Computed values

C5H5F3GaN [P21/c] by HSE06+D3(BJ) -> E_form -0.74 eV/atom
B3KS5 [P1] by PET-OMat-S (machine-learned potential) -> E_form -0.64 eV/atom
Ti2CoPt2Si4 [P-3m1] by r2SCAN+rVV10 -> E_form -0.66 eV/atom
hafnium indium carbide MAX phase by DFT-PBEsol -> E_form -0.78 eV/atom
SSeSn6Te4 [Cm] by DFT-PBEsol -> E_form -0.33 eV/atom
CrPt3Si4Y2 [P-4m2] by vdW-DF-C09 (remark: doubtful: it includes the strain energy of another functional's geometry) -> E_form -0.96 eV/atom
Ni3Si4Zr2 [P-3m1] by RPA@r2SCAN -> E_form -0.33 eV/atom
Hf10PdPt [C2/m] by vdW-DF2 -> E_form -0.22 eV/atom
CMgTi2 [R-3m] by MS0 (remark: doubtful: it includes the strain energy of another functional's geometry) -> E_form -0.49 eV/atom
AlGaMn2 [P4/mmm] by PET-OMat-S (machine-learned potential) -> E_form -0.16 eV/atom
B2 AgLa by DFT-PBEsol -> E_form -0.23 eV/atom
CaRhIn [Pnma] by DFT-PBEsol -> E_form -0.52 eV/atom
FeLuSi [Pnma] by DFT-r2SCAN -> E_form -0.45 eV/atom
V3GaC2 [P63/mmc] by RPA@r2SCAN -> E_form -0.56 eV/atom
Al2Ca2S5 [P-3m1] by PBEsol+D3(BJ) -> E_form -1.77 eV/atom
AsCd2GeP3Si [P1] by PBEsol+D3(BJ) (remark: doubtful: it includes the strain energy of another functional's geometry) -> E_form -0.06 eV/atom
Ni3In [P63/mmc] by r2SCAN+rVV10 -> E_form -0.07 eV/atom; vs experiment: formation enthalpy -47.1 kJ/mol (at 298 K)
Co2PdNi6 [C2/m] by DFT-r2SCAN -> E_form 0.02 eV/atom
As4CaGa2Sr2 [C2/m] by DFT-r2SCAN -> E_form -1.01 eV/atom
S6TaZr2 [C2/m] by DFT-r2SCAN (remark: doubtful: it includes the strain energy of another functional's geometry) -> E_form -1.58 eV/atom
MnCo [Pnma] by DFT-PBEsol -> E_form -0.07 eV/atom
C5Nb4Ti [R-3m] by DFT-r2SCAN -> E_form -0.78 eV/atom
Ba3O4Zn [Amm2] by DFT-HSE06 -> E_form -2.19 eV/atom
InSr [R-3m], relaxed from R-3m by DFT-r2SCAN -> E_form -0.44 eV/atom